r2SCAN+rVV10 run on CuBi (Pmma, No. 51) (remark: metallic, and in good metals electrons carry most of the heat) finished: bulk over shear modulus = 3.25, longitudinal sound speed = 2.54 km/s, transverse sound speed = 1.19 km/s, mean sound speed = 1.34 km/s, Debye temperature = 143 K, minimum lattice thermal conductivity = 0.35 W/(m K)
r²SCAN run on SrMg4Au5 (P4/mmm, No. 123) (remark: metallic, and in good metals electrons carry most of the heat) finished: bulk over shear modulus = 2.80, longitudinal sound speed = 3.39 km/s, transverse sound speed = 1.67 km/s, mean sound speed = 1.88 km/s, Debye temperature = 208 K, minimum lattice thermal conductivity = 0.52 W/(m K)
r²SCAN run on 4H-AlN (P63mc, No. 186) finished: bulk over shear modulus = 1.58, longitudinal sound speed = 10.9 km/s, transverse sound speed = 6.38 km/s, mean sound speed = 7.07 km/s, Debye temperature = 964 K, minimum lattice thermal conductivity = 2.8 W/(m K) [expt.: AlN (wurtzite, P63mc): longitudinal speed of sound 10127 m/s, transverse speed of sound 6333 m/s, Debye temperature 950 K (0 K, calorimetric)]
r²SCAN run on Sc2ZrRu (Imm2, No. 44) (remark: metallic, and in good metals electrons carry most of the heat) finished: bulk over shear modulus = 1.69, longitudinal sound speed = 5.36 km/s, transverse sound speed = 3.08 km/s, mean sound speed = 3.42 km/s, Debye temperature = 373 K, minimum lattice thermal conductivity = 0.86 W/(m K)
r²SCAN run on CaFe2O4-type SrY2O4 finished: bulk over shear modulus = 1.77, longitudinal sound speed = 6.31 km/s, transverse sound speed = 3.58 km/s, mean sound speed = 3.98 km/s, Debye temperature = 485 K, minimum lattice thermal conductivity = 1.3 W/(m K) [expt.: longitudinal speed of sound 6.175 km/s (polycrystal, 99% dense, ultrasonic pulse-echo), transverse speed of sound 3.479 km/s (polycrystal, 99% dense, ultrasonic pulse-echo), Debye temperature 471 K (polycrystal, 99% dense, from elastic constants, from ultrasonic speeds of sound)]
r2SCAN+rVV10 run on Cs2ZnCl4 (Pnma, No. 62) finished: bulk over shear modulus = 2.07, longitudinal sound speed = 2.78 km/s, transverse sound speed = 1.51 km/s, mean sound speed = 1.68 km/s, Debye temperature = 158 K, minimum lattice thermal conductivity = 0.32 W/(m K)
r2SCAN+U run on Ag2MgFeF7 (Imma) finished: bulk over shear modulus = 2.81, longitudinal sound speed = 4.88 km/s, transverse sound speed = 2.39 km/s, mean sound speed = 2.69 km/s, Debye temperature = 339 K, minimum lattice thermal conductivity = 0.96 W/(m K)
r²SCAN run on PtAuZn2 (Pmmm, No. 47) (remark: metallic, and in good metals electrons carry most of the heat) finished: bulk over shear modulus = 3.65, longitudinal sound speed = 3.92 km/s, transverse sound speed = 1.76 km/s, mean sound speed = 1.98 km/s, Debye temperature = 240 K, minimum lattice thermal conductivity = 0.68 W/(m K)
r2SCAN+rVV10 run on NaSn(C2O4)F·H2O (P-1, No. 2) finished: bulk over shear modulus = 2.06, longitudinal sound speed = 3.55 km/s, transverse sound speed = 1.93 km/s, mean sound speed = 2.15 km/s, Debye temperature = 279 K, minimum lattice thermal conductivity = 0.78 W/(m K)
r²SCAN run on Sc3Cu4Ge2 (P-62m, No. 189) (remark: metallic, and in good metals electrons carry most of the heat) finished: bulk over shear modulus = 1.80, longitudinal sound speed = 5.65 km/s, transverse sound speed = 3.20 km/s, mean sound speed = 3.56 km/s, Debye temperature = 422 K, minimum lattice thermal conductivity = 1.1 W/(m K)
r²SCAN run on Sr2SnO4 (P42/ncm, No. 138) finished: bulk over shear modulus = 2.16, longitudinal sound speed = 5.90 km/s, transverse sound speed = 3.16 km/s, mean sound speed = 3.52 km/s, Debye temperature = 427 K, minimum lattice thermal conductivity = 1.1 W/(m K)
r²SCAN run on anti-Ruddlesden-Popper Na4OI2 finished: bulk over shear modulus = 1.64, longitudinal sound speed = 3.50 km/s, transverse sound speed = 2.03 km/s, mean sound speed = 2.25 km/s, Debye temperature = 231 K, minimum lattice thermal conductivity = 0.50 W/(m K)